| Compound | Symmetry | experiment | Theory | Remark | Result |
|---|---|---|---|---|---|
| Mo3O5 | P-1 | - | DFT-HSE06 | - | maximum atomic magnetic moment μ_max 0.78 μ_B; magnetization 0.00 T |
| Ni₂Pd₉AlTe₂ | P4/mmm | - | DFT-r2SCAN | the magnetic order is undecided | maximum atomic magnetic moment μ_max 1.29 μ_B; magnetization 0.12 T; absolute DOS spin polarization at EF 2 % |
| Fe₂VO₄ | P2₁/m | Fe2VO4 (cubic inverse spinel, Fd-3m): saturation moment per atom = 0.1043 μB (powder, 77 K, magnetometry) | r²SCAN+U | the magnetic order is undecided | maximum atomic magnetic moment μ_max 3.44 μ_B; magnetization 0.76 T; lowest energy among non-FM spin configurations, referenced to FM -36.6 meV per magnetic atom |
| SrCu₂O₃ | I4₁/amd | - | r²SCAN+U | - | maximum atomic magnetic moment μ_max 0.62 μ_B; magnetization 0.00 T; lowest energy among non-FM spin configurations, referenced to FM -26.4 meV per magnetic atom |
| Ru₂MnAl | Fm-3m | - | DFT-r2SCAN | - | maximum atomic magnetic moment μ_max 2.97 μ_B; magnetization 0.00 T; absolute DOS spin polarization at EF 0.00 %; lowest energy among non-FM spin configurations, referenced to FM -68 meV per magnetic atom |
| GdBiO₃ | R-3 | - | DFT-r2SCAN | - | maximum atomic magnetic moment μ_max 6.85 μ_B; magnetization 0.00 T; lowest energy among non-FM spin configurations, referenced to FM -3 meV per magnetic atom |
| PtO(OH)₂ | P2₁2₁2₁ | - | DFT-r2SCAN | the magnetic order is undecided | maximum atomic magnetic moment μ_max 0.16 μ_B; magnetization 0.09 T |
| CoPd5Pb2Bi2Se4 | P1 | - | DFT-r2SCAN | the magnetic order is undecided | maximum atomic magnetic moment μ_max 1.69 μ_B; magnetization 0.06 T; absolute DOS spin polarization at EF 19 %; lowest energy among non-FM spin configurations, referenced to FM 0.0 meV per magnetic atom |
| YCoGe | Pnma | - | DFT-r2SCAN | - | maximum atomic magnetic moment μ_max 1.35 μ_B; magnetization 0.00 T; absolute DOS spin polarization at EF 0.00 %; lowest energy among non-FM spin configurations, referenced to FM -66 meV per magnetic atom |
| TiVTe₂ | P6₃/mmc | - | r²SCAN+rVV10 | - | maximum atomic magnetic moment μ_max 2.49 μ_B; magnetization 0.00 T; absolute DOS spin polarization at EF 0.00 %; lowest energy among non-FM spin configurations, referenced to FM -93 meV per magnetic atom |
| Ni₈MnAlO₈(BO₃)₂ | Pm | - | DFT-HSE06 | - | maximum atomic magnetic moment μ_max 3.31 μ_B; magnetization 0.20 T; lowest energy among non-FM spin configurations, referenced to FM -19 meV per magnetic atom |
| Fe₂MoO₆ | P6₃/m | - | r²SCAN+U | - | maximum atomic magnetic moment μ_max 3.87 μ_B; magnetization 0.00 T; lowest energy among non-FM spin configurations, referenced to FM -198 meV per magnetic atom |
| CrSeBr | P-3m1 | - | r²SCAN+rVV10 | the magnetic order is undecided | maximum atomic magnetic moment μ_max 2.96 μ_B; magnetization 0.51 T; lowest energy among non-FM spin configurations, referenced to FM 0.0 meV per magnetic atom |
| CsFeO2 | P213 | CsFeO2 (Pbca): ordered moment = 3.9 μB (for Fe, neutron powder diffraction) | r²SCAN+U | - | maximum atomic magnetic moment μ_max 3.66 μ_B; magnetization 0.00 T; lowest energy among non-FM spin configurations, referenced to FM -365 meV per magnetic atom |
| Mg₂MnRuN₄ | P2/m | - | DFT-r2SCAN | - | maximum atomic magnetic moment μ_max 2.74 μ_B; magnetization 0.00 T; absolute DOS spin polarization at EF 0.00 %; lowest energy among non-FM spin configurations, referenced to FM -56 meV per magnetic atom |
| Mn₂AlGe₂ | Cmmm | - | DFT-r2SCAN | - | maximum atomic magnetic moment μ_max 3.83 μ_B; magnetization 0.04 T; absolute DOS spin polarization at EF 12 %; lowest energy among non-FM spin configurations, referenced to FM -100 meV per magnetic atom |